NdNi2P2 (I4/mmm): calculated and measured properties

### Lattice constant c
| source | value | notes |
|---|---|---|
| GGA-PBEsol | 9.466 Å | calculated |
| experiment | 9.461 Å | - |

### Lattice constant a
| source | value | notes |
|---|---|---|
| GGA-PBEsol | 3.86 Å | calculated |
| experiment | 3.942 Å | - |